* Mo2GaC MAX phase, Pd-on-Ga substitution (PdGa), 1 in 8: PBEsol density of states within about 0.4 eV of the Fermi energy 0.593 states/eV per atom
* V5Ge [Cmmm]: PET-OMAD-S (machine-learned potential) heat of formation -0.21 eV atom⁻¹
* HfVS2Se2, 2D form: PBEsol cell parameter a 3.445 Å, lattice parameter b 6.001 Å, thickness d from the bottommost to the topmost atom 3.162 Å
* Sr4As2Te [I41/amd], Se substituting for As, 1 in 8: r2SCAN cell parameter a 9.352 Å, c 13.29 Å, average nearest-neighbor distance at the 6-coordinate dopant site 3.166 Å, ΔV_atom/V_atom -0.347 %
* LaPtGe2 [Cmcm], (001) face, 4.4 Å film: rev-vdW-DF2 electron work function 4.03 eV
* Pd2GeO6 [C2/m]: SevenNet-0+D3(BJ) (machine-learned potential) modulus of rigidity (Hill average) 26.51 GPa, Hill-averaged Young's modulus 68.05 GPa, VRH Poisson's ratio 0.283
* cubic CaF2: LDA volume per atom 12.7 A^3/atom [lab value: volume 13.59 Å³/atom (298 K, diffraction)]
* Hf2NiZnN [P4/nmm]: MACE-MPA-0 (machine-learned potential) volume per atom 13.9 A^3/atom
* ZrNbCN [P4mm]: SevenNet-l3i5 (machine-learned potential) bulk modulus B0 251 GPa
* TiNbMo2 [Fm-3m], neutral Ti vacancy, 32-atom cell: r2SCAN density of states within about 0.4 eV of the Fermi energy 0.996 states/eV per atom
* Ca2Cu2Ga, (100) film, about 8 Å thick, with Cd for the outermost Ca: HSE06 electron work function 4.35 eV
* low quartz (SiO2), (0001) face, 9.1 Å film: r²SCAN+rVV10 (remark: doubtful: it includes the strain energy of another functional's geometry) specific surface energy 2.69 J m⁻² [lab value: SiO2 (quartz, P3121): mean surface energy 0.78 J/m² (powder)]
* Ag2GaBO4 [I-4]: HSE06 volume per atom 11.3 A^3/atom
* IrCo2Ni2Al5 [P4mm], neutral Co on the Ir site (CoIr), 40-atom cell: PBEsol density of states within about 0.4 eV of the Fermi energy 0.453 states/eV per atom, spin polarisation near the Fermi level 9.32 %, total spin magnetic moment of the cell 4.305 μ_B, largest local spin magnetic moment μ_spin 0.536 μ_B
* Cu2ZnCl4 [I-42m], (101) face, 9.5 Å film: SOGGA theoretical energy gap 1.67 eV
* LaAu9Zn3 [P-1], neutral Zn on the Au site (ZnAu) (12-fold site), 26-atom cell, from the pure elements: SG4 (remark: doubtful: it includes the strain energy of another functional's geometry) ΔEf 0.01 eV